Benchmark for NH4PbI3 (Pnma)

Volume
- calculated, r2SCAN+rVV10: 23.33 Å³/atom
- lab: 23.46 Å³/atom (293 K, diffraction)